{"formula": "ordered NaBr₀.₇₅Cl₀.₂₅", "sg": "Pm3̄m, no. 221", "case": "+1% biaxial strain parallel to (001)", "xc": "r2SCAN", "crystal density [g/cm³]": 2.990, "mean nearest-neighbour (NN) spacing [angstrom]": 2.916, "shortest Cl–neighbor distance in the first coordination shell [angstrom]": 2.916, "largest Cl–ligand distance in the first coordination shell [angstrom]": 2.956, "strain perpendicular to the (001) plane [%]": -0.358}
{"formula": "bcc Bi", "xc": "PET-OMAD-S (machine-learned potential)", "volume per atom [Å^3/atom]": 29.9, "experimental value": "Bi (R-3m): volume 35.38 Å³/atom (diffraction)"}
{"formula": "Lu₃GaO₆", "sg": "R3, no. 146", "xc": "SevenNet-l3i5 (machine-learned potential)", "frequency of the lowest Γ-point optical mode (negative values denote imaginary frequencies) [cm^-1]": 107.7}
{"formula": "SiGe5N8", "sg": "Pm", "case": "+2.4% biaxial strain in the (001) plane", "xc": "PBEsol", "remark": "doubtful", "hole effective mass (harmonic mean over directions) [m0]": 1.367, "strain energy Es [meV per atom]": 14.40}
{"formula": "WC-type TaN", "case": "+0.5% biaxial strain parallel to (0001)", "xc": "PBEsol", "volume per atom [Å^3/atom]": 10.7, "experimental value": "unstrained TaN (P-6m2): volume 10.78 Å³/atom (diffraction)"}
{"formula": "MgVO3", "sg": "Cmcm", "xc": "PBEsol", "E_form [eV/atom]": -2.61}
{"formula": "W₅Hf₂N₇", "sg": "C2/m, no. 12", "xc": "PET-OMAD-S (machine-learned potential)", "E_form [eV/atom]": -0.57}
{"formula": "hexagonal FeTe", "sg": "P63/mmc", "xc": "PBEsol", "volume per atom [Å^3/atom]": 18.4, "experimental value": "volume 17.67 Å³/atom (diffraction)"}
{"formula": "ordered Cd₀.₅Zn₀.₅Se", "sg": "P3m1, no. 156", "case": "+1.5% uniaxial deformation along [0001]", "xc": "PBEsol+D3(BJ)+SOC", "calculated smallest direct gap [eV]": 0.438, "experimental value": "unstrained Cd0.5Zn0.5Se (alloy, F-43m): band gap 2.1 eV (experimental value quoted from Adachi's 2009 compilation)"}
{"formula": "Zn₂RbBO₃H₂", "sg": "R32, no. 155", "xc": "AM05", "E_form [eV/atom]": -1.33}
{"formula": "B11 AgZr", "case": "-0.5% biaxial strain parallel to (100)", "xc": "r2SCAN", "frequency of the lowest Γ-point optical mode (negative values denote imaginary frequencies) [cm^-1]": 124.9}
{"formula": "InScY₂N₄", "sg": "Pmmm, no. 47", "xc": "PBE", "S-wave velocity of the polycrystalline material [km s⁻¹]": 4.297, "Debye temperature from elastic wave velocities [K]": 592.8}
{"formula": "MoN", "sg": "P63/mmc", "case": "+2% biaxial strain in the (0001) plane, other dimensions held", "xc": "PET-OMAD-S (machine-learned potential)", "strain energy Es [meV per atom]": 17.39, "mean in-plane normal stress in the tension-positive convention [GPa]": 13.61}
{"formula": "TaNbC2", "sg": "R-3m", "case": "+3.6% biaxial strain in the (0001) plane", "xc": "PET-OMAD-S (machine-learned potential)", "volume per atom [Å^3/atom]": 11.4}
{"formula": "Fe₃Pt", "sg": "P4/mmm, no. 123", "case": "in the MnFe₃ lattice", "xc": "rSCAN", "density of states within about 0.2 eV of the Fermi energy [states/eV per atom]": 0.545, "Fermi velocity averaged over the Fermi surface [10⁵ m/s]": 3.744, "near-EF spin polarization [%]": -61.73, "maximum local spin moment [μ_B]": 2.840, "experimental value": "unstrained Fe3Pt (Cu3Au type, Pm-3m): ordered moment 2.7 μB (for Fe, 4.2 K, atomically ordered)"}
{"formula": "ordered Hf₀.₅Zr₀.₅N", "sg": "Fdd2, no. 43", "xc": "PBE", "density of states within about 0.4 eV of the Fermi energy [states/eV per atom]": 0.264, "relative energy E_rel (reference: P6̄m2 ordering) [meV per atom]": 0.723}